Simulation summary

formula  symmetry  system  theory  remark  result  measured
Hf1 Mo1 Te4  P2, #3  -  SCAN+rVV10  -  DOS near E$_F$ (about ±0.4 eV) 0.603 states/eV per atom  -
TiOsIrAl  F-43m  -  PBEsol on HSE06 bands with spin–orbit coupling  -  one-third of the trace of the electron mobility tensor at 300 K 322.0 cm2/V·s  -
Ca1 Pb2 Sn1 Te4  P4/mmm, #123  (001) in-plane biaxial strain of -1.2%  DFT-LDA  -  strain energy 4.079 meV/atom; mean biaxial stress (tension positive) -1.795 GPa  -
Ca1 Cu2 Ge1 Ti1  I$\bar{4}$m2, #119  -  PET-OMat-S (machine-learned potential)  -  elastic stiffness constant C$_{44}$ 37.30 GPa; ν$_{VRH}$ 0.320; isotropic aggregate V$_P$ 4.848 km s⁻¹; shear sound speed (polycrystalline) 2.494 km s⁻¹; Debye temperature Θ$_D$ from the average sound velocity 318.2 K  -
Ti3VC2Sb2  P3m1  -  r2SCAN+D3(BJ)+SOC  -  atomic volume 14.3 Å³/atom  -
B1 Ir1  P4/nmm, #129  -  DFT (r2SCAN)  -  product of resistivity and electron mean free path in the ab plane 9.169 10⁻¹⁶ Ω m²; out-of-plane (c-axis) ρλ product 25.41 10⁻¹⁶ Ω m²  -
Cl3 H1 Rb4  Pm$\bar{3}$m, #221  -  G0W0+BSE  -  binding energy of the first direct exciton 1.431 eV; lowest dipole-allowed exciton energy 5.164 eV; BSE refractive index at 589 nm 1.626  -
TaVGe  P-62m  -  DFT (PBEsol)  -  bulk modulus K 200 GPa  -
SrRhF6  R-3  -  WC  -  DOS near E$_F$ (about ±0.2 eV) 0.940 states/eV per atom; spin polarization near E$_F$ -97.97 %; largest local spin magnetic moment μ$_{spin}$ 0.628 Bohr magnetons  -
Li2InGaO4  I-4  at 6 GPa  DFT (PBEsol)  -  lowest ω$_{opt}$(Γ) (< 0 if imaginary) 144.5 cm^-1  -
Al3 N4 Sc1  P3m1, #156  ε$_{biax}$ = -3% in the (0001) plane, all other strains zero  hybrid DFT (HSE06)  -  calculated minimum direct band gap 4.152 eV  -
Li2GeSe3  Imm2  -  DD-RSH-CAM  -  calculated band-gap energy 2.16 eV  -
Mg1 Rb2 Se4 Th1  P2/m, #10  -  r2SCAN+D3(BJ)+SOC  -  calculated band-gap energy 2.22 eV  -
Pt2B  P63/mmc  -  optPBE-vdW  -  DOS near E$_F$ (about ±0.2 eV) 0.579 states/eV per atom  -
Bi2 Ca2 Sr1  P$\bar{3}$m1, #164  -  r2SCAN+SOC  -  heat of formation -1.07 eV/atom  -
LT-TiPtGe  -  -  DFT (r2SCAN)  -  heat of formation -0.99 eV/atom  -
C40 VSi2  P6222  -1.2% uniaxial strain along [11-20]  OFR2  -  atomic volume 12.4 Å³/atom  unstrained VSi2 (P6422): volume = 12.82 Å³/atom (diffraction)
HfW2N2  Immm  -  DFT (PBEsol)  without LO-TO splitting  maximum zone-center phonon frequency (no LO-TO splitting) 581 cm^-1  -
Al4 Sc1 Y1  F$\bar{4}$3m, #216  -  DFT (PBEsol)  -  lowest ω$_{opt}$(Γ) (< 0 if imaginary) 176.0 cm^-1  -
Rb2NaLiZn2Se4  C222  -  PET-OMat-S (machine-learned potential)  without LO-TO splitting  maximum zone-center phonon frequency (no LO-TO splitting) 366 cm^-1  -
Ga1 In2 S6 Sc1  Pm, #6  -  DFT (PBEsol)  without LO-TO splitting  maximum zone-center phonon frequency (no LO-TO splitting) 399 cm^-1  -
Al1 Ba2 In3 Se4 Te4  Pm, #6  -  PBEsol+D3  doubtful: it includes the strain energy of another functional's geometry  heat of formation -0.89 eV/atom  -
Cs2AgBiCl6 double perovskite  Fm-3m  -  rev-vdW-DF2  -  calculated minimum direct band gap 2.705 eV  -
PdSnSe2  R-3m  -  hybrid DFT (HSE06)  -  lowest ω$_{opt}$(Γ) (< 0 if imaginary) 93.43 cm^-1  -
Al2 Ni1 Rh1  P3m1, #156  -  DFT (PBEsol)  -  Debye temperature Θ$_D$ from the average sound velocity 433.8 K  -
MoPtGe  P21/m  -  DFT (r2SCAN)  without LO-TO splitting  maximum zone-center phonon frequency (no LO-TO splitting) 252 cm^-1  -
GaTaO4  I41md  -  DFT (PBEsol)  -  atomic volume 10.9 Å³/atom  -
ThCr2Si2-type BaRh2As2  I4/mmm  -  SevenNet-l3i5 (machine-learned potential)  -  atomic volume 22.0 Å³/atom  -
Al1 La1 Mg1 Pd2  I$\bar{4}$m2, #119  -  hybrid DFT (HSE06)  -  atomic volume 20.7 Å³/atom  -
N1 V1 W1  Imma, #74  -  hybrid DFT (HSE06)  -  heat of formation -0.57 eV/atom  -
Ag1 F2 Na1  P2$_1$/m, #11  under uniaxial strain of -1% in the [100] direction  CHGNet 0.3.0 (machine-learned potential)  -  atomic volume 14.3 Å³/atom  -
Co2 Ge3 Ni1  C2/m, #12  -  DFT (r2SCAN)  doubtful: it relaxed to a cell whose proportions differ from the given one's by over 8%; without LO-TO splitting  maximum zone-center phonon frequency (no LO-TO splitting) 295 cm^-1  -